Calculated properties

According to DFT (r2SCAN), a Ga substitutional on Al in AlWBa2O6 (Fm-3m, #225) (on 1 of 4 sublattice sites) has a ΔE_sub of 2.99 eV.

At the TM level, the (010) surface of CaLaCuTe3 (P21/m) (8.6 Å film) (remark: doubtful: it includes the strain energy of another functional's geometry) shows a surface energy per unit area of 0.65 J m⁻².

According to PET-OMAD-S (machine-learned potential), the (10-10) surface of ScCuGe (P-62m) (11.1 Å film) has a surface energy per unit area of 1.77 J m⁻².

At the DFT (r2SCAN) level, the (110) surface of TiW4 (I4/m) (19.9 Å film) shows a surface energy per unit area of 4.00 J m⁻².

At the DFT-PBEsol level, a Heusler GaNi2Zr(110) slab (Fm-3m, #225) (thickness t = 8.5 Å) shows a computed Eg of 0.00 eV. Experimentally, bulk GaNi2Zr (Fm-3m) has a band gap of 0 eV (a metal, no gap).

At the PET-OMat-S (machine-learned potential) level, NiTiSi2 (P4/nmm, #129) shows an enthalpy of formation of -0.60 eV per atom.

At the DFT (LDA) level, the (110) surface of Ti4AuIn3 (P4/mmm) (8.3 Å film) (remark: doubtful: it includes the strain energy of another functional's geometry) shows a surface energy per unit area of 1.72 J m⁻².

At the PET-OMat-S (machine-learned potential) level, a Pb substitutional on Sn in ordered Sn0.25Ge0.375Si0.375 (Amm2, #38) (on 1 of 8 sublattice sites) shows a ΔE_sub of 0.69 eV.